{"compound": "LaWMo3N5", "space_group": "P4mm", "method": "r2SCAN", "B_0 [GPa]": 251}
{"compound": "Lu₆MnGe₂", "space_group": "No. 189", "method": "r2SCAN", "mean atomic volume [Å³ per atom]": 23.7}
{"compound": "Ba₂FeF₆", "space_group": "No. 139", "method": "r²SCAN+U", "theoretical direct band gap [eV]": 3.64}
{"compound": "CuVF₆", "space_group": "No. 14", "method": "r²SCAN+U", "crystallographic density D_x [g cm⁻³]": 3.85, "decomposition energy (negative if stable) [meV/atom]": 56}
{"compound": "Hf4Os3Ir2Sb4", "space_group": "P-43m", "method": "PBE", "crystallographic density D_x [g cm⁻³]": 13.74, "decomposition energy (negative if stable) [meV/atom]": 183, "crystal binding energy relative to isolated atoms [eV per atom]": 6.30}
{"compound": "RbTlO2", "space_group": "R-3m", "method": "r2SCAN", "theoretical bandgap [eV]": 1.30}
{"compound": "ThTiO4", "space_group": "I41/a", "method": "HSE06", "theoretical bandgap [eV]": 5.52}
{"compound": "LuTa4B5", "space_group": "Imma", "method": "PBE", "crystallographic density D_x [g cm⁻³]": 12.62, "decomposition energy (negative if stable) [meV/atom]": 29, "crystal binding energy relative to isolated atoms [eV per atom]": 7.53, "electronic density of states at the Fermi level N(E_F) [per eV per atom]": 0.29}
{"compound": "Cs₂TlLuF₆", "space_group": "No. 14", "method": "r2SCAN", "crystallographic density D_x [g cm⁻³]": 5.79, "decomposition energy (negative if stable) [meV/atom]": 2, "crystal binding energy relative to isolated atoms [eV per atom]": 4.64}
{"compound": "La₄Sn₂ICl₃", "space_group": "No. 156", "method": "HSE06", "theoretical bandgap [eV]": 0.29}
{"compound": "SiTe2", "space_group": "C222", "method": "rev-vdW-DF2", "E_form [eV per atom]": 0.02}
{"compound": "Rb₂AuAs", "space_group": "No. 152", "method": "r2SCAN", "magnetic moment [μ_B/atom]": 0.00}
{"compound": "Na₆OTe₂", "space_group": "No. 164", "method": "r2SCAN", "magnetic moment [μ_B/atom]": 0.00}
{"compound": "MnTa2O6", "space_group": "R3", "experimental value": "MnTa2O6 (Pbcn): volume = 11.71 Å³/atom (diffraction)", "method": "PBE", "mean atomic volume [Å³ per atom]": 12.8}
{"compound": "NaZnP", "space_group": "P4/nmm", "system": "gap: HSE06, wavelength: 589, thickness: 500", "method": "r2SCAN", "theoretical Kane parameter E_p for the transition across the lowest direct bandgap [eV]": 0.00}
{"compound": "Mn₂FeBe₃", "space_group": "No. 166", "method": "r2SCAN", "crystallographic density D_x [g cm⁻³]": 5.30, "crystal binding energy relative to isolated atoms [eV per atom]": 3.88, "electronic density of states at the Fermi level N(E_F) [per eV per atom]": 0.42}
{"compound": "rhombohedral cesium germanium triiodide", "method": "PBE", "magnetic moment [μ_B/atom]": 0.00}
{"compound": "KAg₂AsO₄", "space_group": "No. 121", "experimental value": "volume = 15.42 Å³/atom (293 K, diffraction)", "method": "PBE", "mean atomic volume [Å³ per atom]": 16.1}
{"compound": "Cs2Co2O5", "space_group": "Cmc21", "method": "r²SCAN+U", "mean atomic volume [Å³ per atom]": 20.9}
{"compound": "double perovskite Ba₂LuSbO₆", "method": "HSE06", "theoretical bandgap [eV]": 5.41}
{"compound": "TlCr₅Te₈", "space_group": "No. 12", "method": "r²SCAN+rVV10", "magnetic moment [μ_B/atom]": 1.07}
{"compound": "Fe₂BeGa", "space_group": "No. 139", "method": "r2SCAN", "crystallographic density D_x [g cm⁻³]": 6.92, "decomposition energy (negative if stable) [meV/atom]": 60, "crystal binding energy relative to isolated atoms [eV per atom]": 4.09, "electronic density of states at the Fermi level N(E_F) [per eV per atom]": 0.51}
{"compound": "MgIrF₇", "space_group": "No. 74", "method": "r2SCAN", "theoretical bandgap [eV]": 0.85}
{"compound": "Pa₂VO₆", "space_group": "No. 12", "method": "r²SCAN+rVV10", "mean discharge potential against lithium with a lower cut-off of 0.05 V [V]": 0.36, "gravimetric Li capacity (0.05 V lower cut-off) [mAh/g]": 528, "volume expansion on discharge to 0.05 V vs. Li metal [%]": 85}
{"compound": "Tl₂MoF₆", "space_group": "No. 139", "method": "r²SCAN+U", "crystallographic density D_x [g cm⁻³]": 6.35}
{"compound": "KCuTe", "space_group": "No. 194", "method": "HSE06", "theoretical bandgap [eV]": 1.74}
{"compound": "barium ruthenate", "space_group": "No. 63", "method": "r²SCAN+rVV10", "E_form [eV per atom]": -1.99}
{"compound": "LaYMn₂O₆", "space_group": "No. 146", "method": "r2SCAN", "E_form [eV per atom]": -2.98}
{"compound": "TiMoBr₂Cl₄", "space_group": "No. 5", "method": "r²SCAN+U+rVV10", "E_form [eV per atom]": -1.45}
{"compound": "BiCrO₄", "space_group": "No. 141", "method": "r2SCAN", "remark": "the magnetic order is undecided", "magnetic moment [μ_B/atom]": 0.17}
{"compound": "MgBr2·9H2O", "space_group": "C2/c", "method": "G₀W₀@r²SCAN", "G0W0-corrected r2SCAN minimum direct band gap [eV]": 7.90, "r2SCAN-based G0W0 direct–fundamental gap difference [eV]": 0.02}
{"compound": "LiVF₃", "space_group": "No. 161", "system": "transition: Curie", "method": "PBE force theorem, mean field", "mean-field Curie temperature from the magnetic force theorem [K]": 17}